Computed values

A (100)-oriented surface of Ta$_{8}$Zn in I4/mmm, No. 139 (slab thickness = 9.6 Å) was studied in HSE06, where its calculated energy band gap equals 0.0 eV.
Within PBEsol, a (110)-oriented surface of Zr$_{2}$ZnIn in Pmmm, No. 47 (slab thickness = 7.4 Å) is found to have an electron work function of 4.2 eV.
Y2Zn2Al in P4/mbm was studied in PET-OMat-S (machine-learned potential), where its E$_{f}$ equals -0.4 eV atom⁻¹.
A (001)-oriented surface of Ca$_{2}$CdO$_{3}$ in Immm, No. 71 (slab thickness = 20.0 Å) was studied in r²SCAN+D3(BJ), where its electron affinity equals 1.5 eV.
A (110)-oriented film of MgAgBi (ca. 12 Å thick) was studied in PBEsol, where its length of lattice vector a equals 4.692 Å, its unit cell dimension b equals 6.636 Å, its mean nearest-neighbor separation equals 2.801 Å and its thickness excluding van der Waals radii equals 9.816 Å.
Within PET-OMat-S (machine-learned potential), Ta$_{2}$Cr$_{3}$Mn in Cmmm, No. 65 is found to have an E$_{f}$ of 0.0 eV atom⁻¹.
Zr$_{2}$PdNi$_{3}$In$_{2}$ in P$\bar{4}$m2, No. 115 was studied in r2SCAN, where its length of lattice vector a equals 4.479 Å and its c lattice constant equals 6.401 Å.
germanium dioxide in Pnma, No. 62 was studied in MACE-MPA-0+D3(BJ) (machine-learned potential), where its atomic volume equals 12 Å^3/atom. In experiments on GeO2 (P42/mnm), the volume is 9.22 Å³/atom (diffraction).
Within HSEsol+SOC, a (010)-oriented surface of lanthanum niobate in P2/c, No. 13 (slab thickness = 5.7 Å) is found to have a calculated energy band gap of 5.9 eV. When LaNbO4 (C2/c) is measured, the optical gap is 4.35 eV (from a fit that allows for excitons, at an unstated temperature, by diffuse reflectance, on a powder).
Within PBEsol+D3(BJ), Sb substituting for As (site 3 of 4) in In2Ga2Al3As7 in Cm (1 in 14) (remark: doubtful: it includes the strain energy of another functional's geometry) is found to have a substitution energy of 0.7 eV.
Within BEEF-vdW, Fe2Pd6CuAg in Cm is found to have a magnetization M of 0.7 μB/atom.
Within BLYP, a (001)-oriented surface of Ca$_{3}$TaN$_{3}$ in Cmcm, No. 63 (slab thickness = 10.2 Å) is found to have an ionisation energy of 2.2 eV.
Within PET-OMat-S (machine-learned potential), a neutral Sc monovacancy in Sc$_{3}$Ir$_{2}$CoSn$_{3}$ in P$\bar{6}$2m, No. 189 (27-site supercell, all Δμ = 0 relative to the elemental phases) is found to have a defect formation energy of 3.3 eV.
A free-standing 2D crystal of PtSn$_{2}$V$_{2}$Se$_{10}$ in Cm, No. 8 (number of layers: 2) was studied in LDA (remark: not the ground state), where its electronic DOS in a window of about ±0.2 eV centered on the Fermi energy equals 0.546 states/eV per atom, its electron spin polarization in an energy window around E$_{F}$ equals 58.75 % and its largest atomic spin magnetic moment equals 0.937 μB.
La replacing Sr in SrMg$_{2}$Pd in Cmcm, No. 63 (site fraction 1/8) was studied in HSE06, where its substitution energy equals -0.3 eV.
Pd substituting for Ir (4-fold site) in Mg2MnIr5B2 in P4/mbm (1 in 20) was studied in SevenNet-0 (machine-learned potential) (remark: not the ground state), where its substitution energy equals 0.0 eV.